First-principles data

Task: estimate the DFT-r2SCAN result for a chemically disordered alloy of Y0.35La0.65NbO4 [C2/c, monoclinic].
Answer: average volume per atom 13.4 Å³/atom

Task: estimate the r²SCAN+rVV10 result for Bi2OSCl2 [Pmc21].
Answer: average volume per atom 22.2 Å³/atom

Task: estimate the r²SCAN+rVV10 result for Pt2AsTe [R3m].
Answer: average volume per atom 20.9 Å³/atom

Q: What does DFT-r2SCAN give for CaCu5-type SrPt5?
A: The average volume per atom is 18.7 Å³/atom.
Measurements on SrPt5 (P6/mmm) find a volume of 18.35 Å³/atom (diffraction).

Task: estimate the DFT-r2SCAN result for a chemically disordered alloy of Sc5Ge2.25Si0.75 [P63/mcm, hexagonal].
Answer: average volume per atom 20.0 Å³/atom

Task: estimate the r²SCAN+rVV10 result for Sr2Cu [Pnma, orthorhombic].
Answer: average volume per atom 37.8 Å³/atom

Q: What does DFT-r2SCAN give for a chemically disordered alloy of Ru0.125Zn0.875O [P63mc, hexagonal] (remark: Its Ru was calculated without spin, though such an ion may have a moment. In our three tests the state with spin was the lower, so these values may be a wrong state's)?
A: The average volume per atom is 11.8 Å³/atom.

Task: estimate the r²SCAN+rVV10 result for a random alloy of Bi1.75Fe0.25S3 [P1] (remark: The cell didn't keep the structure that is given, since its atoms moved up to 1.2 Å from their sites, so its values are those of a distorted form).
Answer: average volume per atom 25.8 Å³/atom

Q: What does DFT-r2SCAN give for a random alloy of Cu2Zn0.375Mg0.625SiS4 [Pmn21]?
A: The average volume per atom is 18.4 Å³/atom.

Q: What does DFT-r2SCAN give for Cu2FeSnS4 [P-42m, tetragonal]?
A: The average volume per atom is 19.7 Å³/atom.
When it is measured, the volume is 19.84 Å³/atom (diffraction).

Task: estimate the r²SCAN+rVV10 result for a chemically disordered alloy of GaSe0.5Te0.5 [P63/mmc, hexagonal].
Answer: average volume per atom 27.7 Å³/atom

Q: What does DFT-r2SCAN give for Nb4GaC3 [P63/mmc, hexagonal]?
A: The average volume per atom is 12.9 Å³/atom.

Q: What does DFT-r2SCAN give for a chemically disordered alloy of SrHf0.125Zr0.875O3 [Pnma, orthorhombic]?
A: The average volume per atom is 13.9 Å³/atom.

Q: What does DFT-r2SCAN give for a chemically disordered alloy of ZrCo0.5Rh0.5P [Pnma, orthorhombic]?
A: The average volume per atom is 14.6 Å³/atom.

Q: What does DFT-r2SCAN give for La3YO6 [R-3]?
A: The average volume per atom is 17.5 Å³/atom.

Task: estimate the r²SCAN+rVV10 result for BaYAgSe3 [Cmcm, orthorhombic].
Answer: average volume per atom 26.7 Å³/atom
As measured, it has a volume of 26.36 Å³/atom (diffraction).